Simulation summary

Compound & Space group & Case & Functional & Volume per atom [Å^3/atom] & experiment \\
\hline
Ba3Sb2O8 & R-3m, no. 166 & - & MACE-MPA-0 (machine-learned potential) & 18.2 & - \\
Na3Sr3AsSb2 & P-62m, no. 189 & pressure: 4.5 GPa & r2SCAN+SOC & 27.3 & - \\
LaYO4 & P1, no. 1 & +4.5% equibiaxial strain in (010) & PET-OMAD-S+D3(BJ) (machine-learned potential) & 14.6 & - \\
AgAu2O2 & C2/m, no. 12 & - & SevenNet-l3i5 (machine-learned potential) & 17.7 & - \\
half-Heusler NbIrGe & - & -3% [111] uniaxial strain & PET-OMat-S (machine-learned potential) & 18.1 & unstrained NbIrGe (Pnma): volume 15.52 Å³/atom (diffraction) \\
Ta3Ru & P4/mmm & - & DFT-LDA & 16.0 & - \\
Sc3Zn & I4/mmm & - & PET-OMat-S (machine-learned potential) & 21.6 & - \\
spinel ZnGa2O4 & - & -1.5% [110] uniaxial strain & BEEF-vdW & 10.8 & - \\
Hf3TiCN3 & Pmm2, no. 25 & - & r2SCAN-L & 11.3 & - \\
WNi3 & I4/mmm, no. 139 & - & EAM (force field) & 11.8 & - \\
AlB2N3 & Cmc21, no. 36 & pressure: 4 GPa & DFT (PBEsol) & 7.1 & - \\
CdBi2SiN4 & I-42m, no. 121 & pressure: 10 GPa & r2SCAN meta-GGA & 15.0 & - \\
La4SeS3Cl4 & Pm, no. 6 & - & DFT (PBEsol) & 23.2 & - \\
Pt2Ag3 & R-3m, no. 166 & - & r2SCAN+rVV10 & 15.9 & - \\
InAlO3 & Pmn21, no. 31 & - & SevenNet-0 (machine-learned potential) & 17.3 & - \\
TaNi2Al & Fm-3m, no. 225 & +1% equibiaxial strain in (001) & r2SCAN meta-GGA & 13.1 & - \\
SrO2 & Immm, no. 71 & pressure: 7.5 GPa & DFT (PBEsol) & 13.9 & SrO2 (I4/mmm) at ambient pressure: volume 13.76 Å³/atom (diffraction) \\
TiCrC2 & R3m, no. 160 & - & SevenNet-0 (machine-learned potential) & 9.3 & - \\
VPdGa2 & P4/mmm, no. 123 & - & DFT (PBEsol) & 13.9 & - \\
K3In2Br5 & I4/mmm, no. 139 & - & PET-OMat-S (machine-learned potential) & 37.6 & - \\
Cd2ScZn & F-43m, no. 216 & - & DFT-LDA & 17.7 & - \\
Ti4Cu & I4/mmm, no. 139 & - & r2SCAN meta-GGA & 16.1 & - \\
NaCl-type MoN & - & - & DFT (PBEsol) & 9.9 & MoN (P63mc): volume 10.01 Å³/atom (diffraction) \\
Li2PtH6 & Fm-3m, no. 225 & +2.4% equibiaxial strain in (001) & optB88-vdW & 8.6 & - \\
delafossite CuGaO2 & R-3m & at 10 GPa & DFT (PBEsol) & 10.3 & CuGaO2 (R-3m) at ambient pressure: volume 11.32 Å³/atom (diffraction) \\
WC-type NbN & P-6m2, no. 187 & - & HSEsol & 10.5 & volume 10.44 Å³/atom (diffraction) \\
Cs2ZnF5 & P4/mmm, no. 123 & +2% equibiaxial strain in (001) & HSE06 hybrid DFT & 22.6 & - \\
SrBaCu2As2 & P-3m1, no. 164 & - & r2SCAN meta-GGA & 23.7 & - \\
Ti2CO & R3m, no. 160 & - & LDA+U & 10.1 & - \\
PbSnSe2 & P4/mmm, no. 123 & - & rVV10 & 29.7 & - \\
SnGeSi2O8 & Cmmm, no. 65 & - & PET-OMat-S (machine-learned potential) & 9.5 & - \\
LiAgTa2O6 & R3, no. 146 & - & OFR2 & 11.4 & - \\